PBE+D3(BJ) gives an isolated sheet of ordered PtSe1.5Te0.5 [P3m1, #156] (layer count 1) a density of states within about 0.2 eV of the Fermi level of 0.224 states/eV per atom.

GGA-PBE gives VMoN2 [P-6m2, #187] a density of states within about 0.2 eV of the Fermi level of 0.490 states/eV per atom and a mean Fermi velocity of 4.116 10⁵ m/s.

r²SCAN predicts that the (11-20) surface of VC [P-6m2] (7.0 Å film) (remark: doubtful) has a density of states within about 0.2 eV of the Fermi level of 0.375 states/eV per atom and a largest spin moment on one atom of 0.598 μB.

LDA gives a (110) slab of AgCuAl2 (approximately 8 Å thick) a density of states within about 0.2 eV of the Fermi level of 0.372 states/eV per atom.

LDA predicts that a (010)-oriented surface of HfWO4 [Cmmm, #65] (14.0 Å thick film) has a density of states within about 0.2 eV of the Fermi level of 0.700 states/eV per atom.

GGA-PBE predicts that a (10-10)-oriented surface of titanium monosilicide [P63/mmc, #194] (5.9 Å thick film) (remark: doubtful) has a density of states within about 0.2 eV of the Fermi level of 0.411 states/eV per atom.

GGA-PBEsol gives TaMoN2 [P-3m1, #164] a density of states within about 0.2 eV of the Fermi level of 0.393 states/eV per atom, a mean Fermi velocity of 6.184 10⁵ m/s, a shear modulus (Hill average) of 228.5 GPa, a Young's modulus (Hill average) of 567.0 GPa, an elastic constant C11 of 578.8 GPa and an elastic constant C12 of 238.9 GPa.

LDA gives a (100)-oriented surface of BaFe2PAs [I4mm, #107] (7.7 Å thick film) (remark: doubtful) a density of states within about 0.2 eV of the Fermi level of 1.464 states/eV per atom.

LDA gives RuGe2 [Fm-3m, #225] a density of states within about 0.2 eV of the Fermi level of 0.802 states/eV per atom and a mean Fermi velocity of 4.569 10⁵ m/s.

GGA-PBE gives the (0001) surface of Zr2Ta3 [R-3m] (14.6 Å film) a density of states within about 0.2 eV of the Fermi level of 1.511 states/eV per atom.

GGA-PBE predicts that a (111)-oriented surface of Tb3Al [Pm-3m, #221] (5.5 Å thick film) has a density of states within about 0.2 eV of the Fermi level of 4.350 states/eV per atom, a spin polarisation near the Fermi level of -68.20 % and a largest spin moment on one atom of 5.760 μB.

r²SCAN predicts that Si5CGe4 [R3m, #160] has a density of states within about 0.2 eV of the Fermi level of 0.051 states/eV per atom.

AM05 gives a (11-20)-oriented surface of ZrNbN2 [P-6m2, #187] (9.1 Å thick film) a density of states within about 0.2 eV of the Fermi level of 0.552 states/eV per atom.

LDA predicts that an isolated sheet of niobium diselenide [P63/mmc, #194] (5-layer slab) has a density of states within about 0.2 eV of the Fermi level of 0.877 states/eV per atom.

GGA-PBE predicts that a (111)-oriented surface of LaBi3 [Pm-3m, #221] (5.8 Å thick film) has a density of states within about 0.2 eV of the Fermi level of 0.899 states/eV per atom.

GGA-PBEsol gives the (010) surface of W2GeSi3 [Amm2] (9.1 Å film) a density of states within about 0.2 eV of the Fermi level of 0.521 states/eV per atom.

PBE+D3(BJ) predicts that an isolated sheet of vanadium(III) oxychloride [Pmmn, #59] (2-layer slab) has a density of states within about 0.2 eV of the Fermi level of 0.750 states/eV per atom, a spin polarisation near the Fermi level of 100 % and a largest spin moment on one atom of 1.881 μB.

GGA-PBEsol gives NiFe [Pmma] a density of states within about 0.2 eV of the Fermi level of 0.882 states/eV per atom, a mean Fermi velocity of 2.987 10⁵ m/s, a spin polarisation near the Fermi level of -49.54 % and a largest spin moment on one atom of 2.522 μB. As measured, NiFe (alloy, Fm-3m) has an ordered moment of 2.6 μB (for Fe, neutron diffuse scattering).

GGA-PBEsol gives a (110)-oriented surface of L10 iron platinum (9.5 Å thick film) a density of states within about 0.2 eV of the Fermi level of 0.874 states/eV per atom, a spin polarisation near the Fermi level of -50.47 % and a largest spin moment on one atom of 3.142 μB.

GGA-PBE gives a (110)-oriented surface of BaCuInH6 [F-43m, #216] (10.8 Å thick film) a density of states within about 0.2 eV of the Fermi level of 0.170 states/eV per atom.

GGA-PBE gives a (110)-oriented surface of B2 nickel monoaluminide [Pm-3m, #221] (12.0 Å thick film) (remark: doubtful: the k-mesh, or the interpolation on it, may be too coarse) a density of states within about 0.2 eV of the Fermi level of 0.449 states/eV per atom.

GGA-PBEsol gives the (110) surface of ZrTaC2 [P4/mmm] (4.6 Å film) a density of states within about 0.2 eV of the Fermi level of 0.307 states/eV per atom.

GGA-PBEsol predicts that Li2Au5 [C2/m, #12] has a density of states within about 0.2 eV of the Fermi level of 0.279 states/eV per atom.

GGA-PBEsol gives a (111) slab of cobalt disilicide (roughly 9 Å in thickness, outermost Si sites occupied by Cu) a density of states within about 0.2 eV of the Fermi level of 0.359 states/eV per atom.